## wurtzite GaAs in P63mc, (11-20) surface, 10.0 Å film
HSE06@PBE results
calculated bandgap: 1.80 eV
expt.: bulk GaAs (F-43m): band gap 1.42 eV (298 K, direct)

## ZrTa2C3 in P-3m1, (10-10) surface, 8.3 Å film
optB88-vdW results
remark: doubtful: it includes the strain energy of another functional's geometry
surface energy σ: 3.90 J m⁻²

## α-SnO in P4/nmm, 2D sheet, 3 layers
PBE+D3(BJ) results
energy of cleavage: 0.58 J m⁻²

## rhombohedral InSe (indium selenide) in R3m, 2D sheet, 3 layers
PBE+D3(BJ) results
E_vac − E_VBM: 5.48 eV

## trigonal Hf2 S3 Se3 Ti1 in P3m1
PBE+D3(BJ) results
unit-cell parameter a: 3.583 angstrom
lattice parameter c: 17.55 angstrom

## monoclinic Y2Al3SnSi (yttrium aluminum tin silicide) in Cm
DFT (PBEsol) results
average DOS within approximately ±0.2 eV of the Fermi level: 0.300 states/eV per atom
Voigt–Reuss–Hill shear modulus: 54.99 GPa
polycrystalline Young's modulus (Hill): 134.6 GPa

## monoclinic TaP4 (tantalum phosphide) in C2/c, (001) facet, 8.3 Å film
DFT (PBEsol) results
WF: 4.96 eV

## 4H-ZnSe in P63mc, (10-10) facet, 3.5 Å film
DFT (r2SCAN) results
E_vac − E_CBM: 3.35 eV
expt.: ZnSe (F-43m): electron affinity 4.09 eV (approximate value)

## WMo3N4 in P3m1, O substituting for N (site 8 of 8), 12.5% O
DFT (r2SCAN) results
average DOS within approximately ±0.4 eV of the Fermi level: 0.407 states/eV per atom

## KO3Cl phase II in R3m, (11-20) surface, 11.4 Å film
DFT (PBEsol) results
E_vac − E_VBM: 6.49 eV

## CuSi2N3 in Cmc21, (110) surface, 4.7 Å film
DFT (r2SCAN) results
E_vac − E_VBM: 5.50 eV

## monoclinic Al8 S3 Se3 Te2 in Cm
rev-vdW-DF2 results
calculated bandgap: 1.13 eV

## Hf6ZrC7 in R-3m, Sc substituting for Hf (site 2 of 3), 16.7% Sc
DFT (PBE) results
average DOS within approximately ±0.4 eV of the Fermi level: 0.226 states/eV per atom

## monoclinic MoTe2, 2D sheet, 3 layers
DFT (r2SCAN) results
average DOS within approximately ±0.2 eV of the Fermi level: 0.272 states/eV per atom

## monoclinic NiCu intermetallic in C2/m, (100) facet, 4.0 Å film
DFT (PBEsol) results
average DOS within approximately ±0.2 eV of the Fermi level: 1.175 states/eV per atom
spin polarization around the Fermi energy: -61.48 %
largest single-site spin moment (m_max): 0.451 μB

## orthorhombic CdAs (cadmium arsenide) in Pbca, (010) facet, 3.9 Å film
HSE06@PBE results
calculated smallest direct gap: 1.599 eV

## orthorhombic Al1 As1 Ga1 P1 in Pmc21, (010) facet, 20.4 Å film
DFT (PBEsol) results
surface energy σ: 0.62 J m⁻²

## α-Bi2Pd in C2/m, (001) facet, 5.6 Å film
DFT (PBE) results
average DOS within approximately ±0.2 eV of the Fermi level: 0.555 states/eV per atom

## wurtzite GaN in P63mc, (10-10) facet, 11.0 Å film
vdW-DF-cx results
E_vac − E_CBM: 4.18 eV
expt.: electron affinity 4.06 eV ((10-10) face, scanning tunnelling spectroscopy in vacuum)

## ZrO2 (zirconium oxide), film, in (100) orientation,, about 8 Å thick
PBE0@PBE results
E_vac − E_VBM: 8.96 eV

## tetragonal SnSi (tin silicide) in I-4m2
DFT (PBEsol) results
volume per atom: 21.0 Å³/atom

## CaMg2As2 in C2/m
DFT (PBE) results
volume per atom: 23.7 Å³/atom
expt.: CaMg2As2 (P-3m1): volume 23.26 Å³/atom (diffraction)

## hexagonal C2 N2 Nb3 Ti1 in P-6m2, (11-20) facet, 7.6 Å film
DFT (PBE) results
WF: 3.95 eV

## ScAlN2 in Pna21, (010) surface, 13.7 Å film
BLYP results
E_vac − E_CBM: 1.83 eV